Computed values

crystal & space group & case & method & remark & theoretical electronic band gap [eV] & measured \\
\hline
ScAl$_{3}$N$_{4}$ & No. 8 & - & evGW0 & - & 5.62 & - \\
La$_{3}$AsO & No. 221 & - & HSE & - & 0.00 & - \\
Li$_{2}$Zr$_{4}$O$_{9}$ & No. 165 & - & HSE & - & 6.21 & - \\
zinc-blende GaAs & F-43m & - & DD-r2SCANH with spin-orbit coupling & - & 1.26 & band gap 1.42 eV (300 K, bulk) \\
Pr$_{3}$CuSi$_{3}$ & No. 44 & - & GGA-PBEsol & 4f levels left out & 0.00 & - \\
BaNb$_{4}$O$_{11}$ & No. 182 & - & HSE & - & 4.19 & - \\
Si29C3 & I-43m & no spin & B3LYP & - & 1.20 & - \\
Ca23CdZr4O32 & Cmmm & - & r2SCAN0 & - & 6.67 & - \\
CuGeAsTe & No. 29 & - & HSE & - & 0.35 & - \\
In$_{3}$AlP$_{4}$ & No. 215 & - & DD-r2SCANH with spin-orbit coupling & - & 2.19 & In3AlP4 (alloy, P63mc): band gap 2.05 eV (nanostructure, 300 K, cathodoluminescence) \\
BeZnSn2As4 & I-4 & - & DD-r2SCANH with spin-orbit coupling & - & 1.04 & - \\
MgGa$_{2}$SnN$_{4}$ & No. 121 & - & r²SCAN & - & 1.64 & - \\